Calculated properties

Within r2SCAN meta-GGA, a (010) slab of strontium iridium copper silicide Sr2Ir2CuSi3 (#38) (4.2 Å slab) is found to have a calculated VBM–CBM gap of 0.00 eV.
Within HSE06 hybrid DFT, a (11-20)-oriented MgPbSSe surface (#187) (10.0 Å slab) is found to have a calculated VBM–CBM gap of 1.70 eV.
A (001) slab of titanium tantalum oxide TiTaO4 (#13) (10.0 Å slab) was studied in r²SCAN+rVV10, where its calculated VBM–CBM gap equals 0.17 eV.
A (001) slab of scandium iridium oxide Sc2IrO6 (#136) (14.0 Å slab) was studied in HSE06 hybrid DFT, where its calculated VBM–CBM gap equals 0.00 eV.
A (010)-cut slab of intermetallic Fe5Ni (~15 Å thick ({110} of the parent cubic lattice), outermost Fe replaced by Cr) was studied in r2SCAN meta-GGA, where its calculated VBM–CBM gap equals 0.00 eV.
intermetallic CrPt3 (#194) was studied in PBEsol+DMFT, where its calculated VBM–CBM gap equals 0.00 eV.
KMgAsO4 (C2) was studied in HSE06 hybrid DFT, where its calculated VBM–CBM gap equals 5.82 eV.
A nanosheet of indium gallium telluride InGaTe2 (#164) (2-layer stack) was studied in HSE06+D3, where its calculated VBM–CBM gap equals 1.61 eV.
Ag3AsO3 (#161) was studied in HSE06@PBE, where its calculated VBM–CBM gap equals 2.79 eV.
intermetallic ScNb8 (#139) was studied in HSE06 hybrid DFT, where its calculated VBM–CBM gap equals 0.00 eV.
intermetallic Ca4Ag2AuBi (#166) was studied in HISS, where its calculated VBM–CBM gap equals 0.00 eV.
Within HSE06 hybrid DFT, the (010) surface of Y3CoTe (P21/m) (5.8 Å film) is found to have a calculated VBM–CBM gap of 0.00 eV.
a (010)-oriented Cd3ZnS3Se surface (#8) (6.1 Å slab) was studied in HSE06 hybrid DFT, where its calculated VBM–CBM gap equals 3.00 eV.
Within vdW-DF-C09, a (110)-oriented Ba2PoMnO6 surface (#225) (11.6 Å slab) (remark: not the ground state) is found to have a calculated VBM–CBM gap of 0.18 eV.
Within vdW-DF-C09, a (001) slab of niobium boride Nb2B3 (#63) (4.7 Å slab) is found to have a calculated VBM–CBM gap of 0.00 eV.
Within HSE12s+SOC, the hafnium titanium nitride HfTi2N2 (#71) is found to have a calculated VBM–CBM gap of 0.00 eV.
Within HSE06 hybrid DFT, a (001) film of TiPt4 (about 14 Å thick (on the ordered crystal's own axes), with Ni for the outermost Pt) is found to have a calculated VBM–CBM gap of 0.00 eV.
Within PBEsol+DMFT, a (110)-oriented intermetallic ScFeAl2 surface (#123) (8.3 Å slab) is found to have a calculated VBM–CBM gap of 0.00 eV.
Rb2MoO2S2 (#15) was studied in HSE06 hybrid DFT, where its calculated VBM–CBM gap equals 3.23 eV.
In the lab, Pd3Fe (Pm-3m) shows a band gap of 0 eV (a metal, no gap). L12 Pd3Fe was studied in HSE06 hybrid DFT, where its calculated VBM–CBM gap equals 0.00 eV.
a (100)-oriented intermetallic CoNi2Zn surface (#139) (5.3 Å slab) was studied in HSE06 hybrid DFT, where its calculated VBM–CBM gap equals 0.00 eV.
Within MS-B86bl, intermetallic Co2CuAgAl4 (#21) is found to have a calculated VBM–CBM gap of 0.00 eV.
Within HSE06+D3(BJ), a nanosheet of Bi2Sb3GaTe9 (#8) (2-layer stack) is found to have a calculated VBM–CBM gap of 0.54 eV.
Within HISS, a (010) slab of magnesium manganese fluoride MgMnF4 (#15) (10.8 Å slab) is found to have a calculated VBM–CBM gap of 6.33 eV.
a (11-20)-oriented intermetallic Sr2CuGa surface (#160) (4.3 Å slab) was studied in HISS, where its calculated VBM–CBM gap equals 0.00 eV.
a (100)-oriented intermetallic SrAg2In5 surface (#71) (11.0 Å slab) was studied in HSE06 hybrid DFT, where its calculated VBM–CBM gap equals 0.00 eV.
Within HSE06 hybrid DFT, a (100) slab of silver zinc gallium oxide AgZn2GaO4 (#121) (9.6 Å slab) is found to have a calculated VBM–CBM gap of 1.93 eV.
Within HSEsol, a (100)-cut slab of intermetallic YZnGa3 (slab thickness of about 8 Å) is found to have a calculated VBM–CBM gap of 0.00 eV.
Experimentally, bulk Ca2V2O7 (P-1) has a band gap of 2.67 eV (powder, UV-visible absorption edge). Within DFT (PBEsol), a (110) slab of calcium vanadium oxide Ca2V2O7 (#12) (16.7 Å slab) is found to have a calculated VBM–CBM gap of 3.15 eV.
Within HSE06 hybrid DFT, a (10-11)-oriented intermetallic Rh2AgSn4 surface (#166) (3.6 Å slab) is found to have a calculated VBM–CBM gap of 0.00 eV.
Within HSE06 hybrid DFT, YbCuSb (P63mc) (remark: 4f levels left out) is found to have a calculated VBM–CBM gap of 0.00 eV.
a (100)-oriented Sc5GeTe4 surface (#87) (18.2 Å slab) was studied in HSE03, where its calculated VBM–CBM gap equals 0.00 eV.